{"compound": "RbAg₂SbS₄", "space_group": "P3₂21", "method": "r²SCANh", "E_form [eV atom⁻¹]": -0.53}
{"compound": "CoNb2O6", "space_group": "Pbcn", "method": "HSE06+D3", "remark": "D3 may have made this false", "electronic contribution to the dielectric constant": 4.93}
{"compound": "Na₂Zn₃(SeO₃)₄", "space_group": "C2/c", "system": "with r2SCAN cell and atomic positions", "method": "G0W0 from r²SCAN", "calculated electronic band gap [eV]": 6.33}
{"compound": "berthierite (FeSb2S4)", "space_group": "Pnma", "method": "HSEsol", "mean atomic volume [Å3/atom]": 21.5, "measured": "volume 21.77 Å³/atom (diffraction)"}
{"compound": "BaTi₄O₉", "space_group": "Pmmn", "method": "HSE06", "electronic contribution to the dielectric constant": 4.73}
{"compound": "B3 BeTe", "method": "OFR2", "mean atomic volume [Å3/atom]": 22.4}
{"compound": "CrB-type NiB", "method": "r²SCAN+D3", "mean atomic volume [Å3/atom]": 7.8, "measured": "volume 8.02 Å³/atom (diffraction)"}
{"compound": "SrMgF₄", "space_group": "P2₁", "system": "with r2SCAN cell and atomic positions", "method": "G0W0 from HSE06", "calculated Eg (direct) [eV]": 12.12}
{"compound": "chiolite Na₅Al₃F₁₄", "method": "LAK", "mean atomic volume [Å3/atom]": 11.2, "measured": "volume 11.63 Å³/atom (diffraction)"}
{"compound": "Y₃Ga₅O₁₂ garnet", "method": "HSE06", "incompressibility [GPa]": 173, "measured": "bulk modulus 175 GPa (garnet, single crystal, from measured elastic constants, Brillouin scattering)"}
{"compound": "rock-salt NaBr", "method": "r²SCAN-L", "cell length a [Å]": 5.910, "measured": "a = 5.96 Å (cubic, single crystal)"}
{"compound": "γ′-Ni₃Al", "method": "r2SCAN", "compressional wave velocity vp [km/s]": 6.61, "transverse sound velocity [km/s]": 3.62, "TD [K]": 531, "measured": "Debye temperature 360 K (X-ray diffraction)"}